In the lab, Y2O3 (Ia-3) shows a volume of 14.87 Å³/atom (diffraction). With GGA-PBE, we obtain for A-type yttrium oxide [P-3m1] a volume of 13.8 Å³ per atom.

As measured, unstrained ZnS (4-layer polytype, P63mc) has a volume of 19.81 Å³/atom (diffraction). Calculations on 4H-zinc sulfide (+2.4% biaxial strain in the (0001) plane) with GGA-PBE yield a volume of 20.9 Å³ per atom.

When unstrained ZrO2 (P21/c) is measured, the volume is 11.73 Å³/atom (298 K, diffraction). With rigid-ion Morse (force field), we obtain for monoclinic zirconia (-1% biaxial strain in the (001) plane) a volume of 11.7 Å³ per atom.

Measurements on K4ZnBi2 (C2221) find a volume of 40.82 Å³/atom (293 K, diffraction). Calculations on K4ZnBi2 [C2221] with PET-OMat-S (machine-learned potential) yield a volume of 42.9 Å³ per atom.

With MACE-MPA-0 (machine-learned potential), we obtain for monoclinic Pt<sub>2</sub>AgNiSi<sub>4</sub> [Pm] a volume of 14.9 Å³ per atom.

Calculations on rhombohedral magnesium metastannate [R-3] (R-3 order with 62% unlike pairs) with MACE-MPA-0 (machine-learned potential) yield a volume of 12.0 Å³ per atom.

Calculations on rhombohedral Li<sub>2</sub>SbNbO<sub>6</sub> [R-3] (+1.5% uniaxial strain along [0001]) with GGA-PBE yield a volume of 11.1 Å³ per atom.

With r2SCAN+rVV10, we obtain for LaScTa2S8 [Cm] a volume of 23.6 Å³ per atom.

As measured, K2SiF6 (Fm-3m) has a volume of 14.99 Å³/atom (diffraction). Calculations on cubic potassium hexafluorosilicate with GGA-PBE yield a volume of 15.8 Å³ per atom.

With GGA-PBE, we obtain for SiC7 [P-43m] a volume of 6.9 Å³ per atom.

When LiTaO3 (R3c) is measured, the volume is 10.57 Å³/atom (293 K, diffraction). Calculations on paraelectric lithium tantalate with PW91 yield a volume of 10.9 Å³ per atom.

Calculations on tetragonal Ag<sub>2</sub>MnGeTe<sub>4</sub> [I-42m] with PET-OMat-S (machine-learned potential) (remark: not the ground state) yield a volume of 26.6 Å³ per atom.

Calculations on monoclinic ZrPt<sub>7</sub>Si<sub>5</sub>Ge<sub>3</sub> [Pm] with GGA-PBE yield a volume of 16.5 Å³ per atom.

With GGA-PBEsol, we obtain for orthorhombic Ti<sub>3</sub>WAl<sub>8</sub> [Amm2] a volume of 15.3 Å³ per atom.

With CHGNet 0.3.0 (machine-learned potential), we obtain for hexagonal CdZnAsF [P-6m2] (at 6 GPa) a volume of 20.3 Å³ per atom.

In the lab, CuBr (P63mc) shows a volume of 23.77 Å³/atom (diffraction). Calculations on wurtzite copper(I) bromide with GFN1-xTB (tight binding) yield a volume of 24.5 Å³ per atom.

Calculations on tetragonal FeCo<sub>2</sub>CSn [P4/mmm] (+0.75% biaxial strain in the (001) plane) with PET-OMat-S (machine-learned potential) yield a volume of 11.4 Å³ per atom.

Experiment gives Sb2Se3 (Pnma) a volume of 27.09 Å³/atom (diffraction). With PET-OMat-S+D3(BJ) (machine-learned potential), we obtain for Sb2Se3 [C2/m] a volume of 26.7 Å³ per atom.

Calculations on cubic lanthanum trihydride [Fm-3m] with SevenNet-0 (machine-learned potential) yield a volume of 10.8 Å³ per atom.

Calculations on trigonal Cu<sub>4</sub>InGa<sub>3</sub>O<sub>8</sub> [P-3m1] with GGA-PBEsol yield a volume of 11.6 Å³ per atom.

Calculations on orthorhombic BST50 [Amm2] with GGA-PBE yield a volume of 12.9 Å³ per atom.

Calculations on HgZnS2 [P3m1] with LDA yield a volume of 21.6 Å³ per atom.

With PET-OMat-S (machine-learned potential), we obtain for Li2CuIn [Fm-3m] a volume of 15.6 Å³ per atom.

Experimentally, WO3 (P21/c) has a volume of 13.22 Å³/atom (diffraction). With PET-MAD-S 1.6 (machine-learned potential), we obtain for WO3 [P-421m] a volume of 13.9 Å³ per atom.

Calculations on BaCaZr2O6 [Cmmm] with GGA-PBE yield a volume of 14.4 Å³ per atom.

With GGA-PBEsol, we obtain for BaSrZr2O6 [Fm-3m] a volume of 14.4 Å³ per atom.

Experiment gives CrSb (P63/mmc) a volume of 19.88 Å³/atom (diffraction). Calculations on NiAs-type chromium antimonide [P6<sub>3</sub>/mmc] (started as P63/mmc) with GGA-PBE yield a volume of 20.4 Å³ per atom.

Calculations on SnSiS4 [P2] with PBE+D3(BJ) yield a volume of 23.8 Å³ per atom.

Calculations on tetragonal Cd<sub>2</sub>SSe [P-4m2] (+3% biaxial strain in the (110) plane) with MACE-MPA-0 (machine-learned potential) yield a volume of 28.5 Å³ per atom.

With GGA-PBE, we obtain for orthorhombic Lu<sub>4</sub>PdGe<sub>8</sub> [Pmm2] (at 5 GPa) a volume of 19.0 Å³ per atom.

In the lab, Te (P3121) shows a volume of 33.77 Å³/atom (diffraction). Calculations on trigonal tellurium with GGA-PBEsol yield a volume of 31.7 Å³ per atom.

Calculations on tetragonal RuAl<sub>2</sub> [I4/mmm] (-1.5% uniaxial strain along [100]) with GGA-PBEsol yield a volume of 13.6 Å³ per atom.